Calculated properties

Formula, Space group, System, Functional, Remark, Result, experiment
ilmenite-type O3SnZn, "R-3, #148", -1% uniaxial strain along [0001], CHGNet 0.3.0 (machine-learned potential), -, volume 12 A^3/atom, -
beta-O, R-3m, -, r2SCAN+D3(BJ)+SOC, -, highest spin moment of any atom 0.832 Bohr magnetons; maximum absolute site-resolved orbital moment m_orb 0.000 Bohr magnetons, -
LaPbPd6, "P4/mmm, #123", -, DFT-r2SCAN, -, mass per unit volume 11.48 g/cm³; mean nearest-neighbour (NN) spacing 2.891 Å; lattice parameter a 4.169 Å; cell length c 8.192 Å; average distance from the Pb site to its 12 nearest neighbors 2.897 Å, -
face-centered cubic Pt, -, -, MACE-MPA-0 (machine-learned potential), -, volume 16 A^3/atom, volume 15.08 Å³/atom (diffraction)
BeCdP4SiSn, "I-4, #82", -, DFT-PBEsol, -, volume 20 A^3/atom, -
Al3Mo2, "I4/mmm, #139", -, DFT-r2SCAN, -, volume 15 A^3/atom, -
BaP2Zr, "R-3m, #166", -, DFT-PBEsol, -, electronic DOS in a window of about ±0.2 eV centered on the Fermi energy 0.200 states/eV per atom; average vF 5.384 10⁵ m/s; Hill shear modulus 44.64 GPa; modulus of elasticity (Hill average) 112.1 GPa; C11 123.5 GPa; C12 36.82 GPa, -
C3Ti4, "R-3m, #166", -, mBEEF, -, electronic DOS in a window of about ±0.2 eV centered on the Fermi energy 0.439 states/eV per atom, -
NbPdSi, "Imma, #74", -, DFT-r2SCAN, -, mass per unit volume 8.496 g/cm³; mean nearest-neighbour (NN) spacing 2.595 Å; lattice parameter a 5.075 Å; cell parameter along the b axis 5.093 Å; cell length c 6.879 Å; average distance from the Pd site to its 6 nearest neighbors 2.507 Å, -
CdCs2Se3SnTe, "P2_1, #4", -, r2SCAN+D3(BJ)-ATM, -, hole effective mass (harmonic mean over directions) 0.798 m_e, -
Zr2IrNi3, R-3m, -, N12, -, computed energy band gap 0.0 eV, -
Al2NbO8Ta, "Cm, #8", "-3% biaxial strain in the (100) plane, other dimensions held", DFT-r2SCAN, -, mean nearest-neighbour (NN) spacing 1.824 Å; shortest center-to-vertex distance in the Nb coordination polyhedron 1.774 Å; distance from niobium to the furthest atom in its first coordination sphere 2.230 Å, -
Be3S4Te2Zn3, "P3m1, #156", -, PET-OMat-S (machine-learned potential), -, volume 20 A^3/atom, -
TaRhCoCd, I-4m2, -, DFT-r2SCAN, -, volume 15 A^3/atom, -
CdKSe4SnTl, "I222, #23", -, DFT-r2SCAN, -, formation energy -0.8 eV atom⁻¹, -
orthorhombic GeS, -, -, rev-vdW-DF2, -, volume 21 A^3/atom, volume 20.48 Å³/atom (diffraction)
CFeY2, "Immm, #71", spins alternating (001) planes, DFT (LDA), doubtful: it includes the strain energy of another functional's geometry, energy relative to the ferromagnetically initialized state -3.32 meV per Fe atom, -
Cu3Pt2Ni, P3m1, -, OFR2, -, total magnetic moment per atom 0.1 μB/atom, -
Fe4PdPt, "F-43m, #216", spins parallel, DFT-HSE06, -, total magnetic moment per atom 2.0 μB/atom, -
Mg3N4W, "C2/m, #12", +0.5% biaxial strain in the (001) plane, RS-DDH, -, computed energy band gap 3.4 eV, -
RhCu11, C2/m, -, DFT-HSE06, -, volume 12 A^3/atom, -
O9Si4Sr, "C2, #5", -, DFT-HSE06, -, average distance from the Sr site to its 7 nearest neighbors 2.584 Å, -
C4H12I4N2, "P-1, #2", -, DFT-r2SCAN, without LO-TO splitting, maximum zone-center phonon frequency (no LO-TO splitting) 3237 cm⁻¹, -
TiMo2Ni, R-3m, -, DFT-PBEsol, -, volume 14 A^3/atom, -
stannite Cu2CdSiTe4, I-42m, -2.4% biaxial strain in the (110) plane, DFT-r2SCAN, -, volume 27 A^3/atom, -
Ni7V, "Fm-3m, #225", -, SCAN+rVV10, doubtful, electronic DOS in a window of about ±0.2 eV centered on the Fermi energy 0.880 states/eV per atom; near-EF spin polarization -78.37 %; highest spin moment of any atom 0.962 Bohr magnetons, -
S4SeTi, "P2/m, #10", -3.6% biaxial strain in the (100) plane, TASK, -, absorption edge at α = 10 μm⁻¹ 1.344 eV; reflectivity R(λ = 589 nm) 44.05 %; n at 589 nm 2.933; k (589 nm) 2.345; n at 193 nm 1.129; k (193 nm) 2.576, -
Fe5Ga7, "I4mm, #107", -, MS-PBEl, -, total magnetic moment per atom 0.9 μB/atom, -
MoTe4V, "P-3m1, #164", -1% biaxial strain in the (0001) plane, r2SCAN+rVV10, -, total magnetic moment per atom 0.2 μB/atom, -
Ag8In, "I4/mmm, #139", -, DFT-r2SCAN, "doubtful: the k-mesh, or the interpolation on it, may be too coarse", lattice parameter a 8.752 Å; cell length c 4.171 Å; mean nearest-neighbour (NN) spacing 2.896 Å, -
C3I3N3, R-3c, at 4.5 GPa, r2SCAN+rVV10, -, electron band mass 0.80 m_e, -
CdHg3Ge2Si2P8, C2, on the lattice of CdHg3Sn2Si2P8, optB86b-vdW, -, electronic DOS in a window of about ±0.4 eV centered on the Fermi energy 0.216 states/eV per atom, -